HSE06+D3 gives neon (Ne) in P6_3/mmc (remark: doubtful: two programs disagree under rVV10) a volume of 17.8 Å³/atom. When unstrained Ag6Ge2O7 (P21) is measured, the volume is 14.50 Å³/atom (diffraction). PBEsol predicts that Ag6Ge2O7 in P2_1 (uniaxial [001] strain of -2%) has a volume of 14.2 Å³/atom. Experimentally, unstrained AgSb2F12 (P-1) has a volume of 14.65 Å³/atom (diffraction). rVV10 gives silver(II) hexafluoroantimonate (AgSb2F12) in P-1 (biaxial ε∥ = +0.8%, (001) plane) a volume of 14.6 Å³/atom. PBEsol gives ordered Cd2Se0.5S0.5Po in Ama2 a volume of 31.4 Å³/atom.